How well do first-principles methods describe Na3MoO3N (Pmn21)?

Volume. Calculations give 16.38 Å³/atom with PBE and 15.68 Å³/atom with r2SCAN. Measurements give 15.96 Å³/atom (diffraction).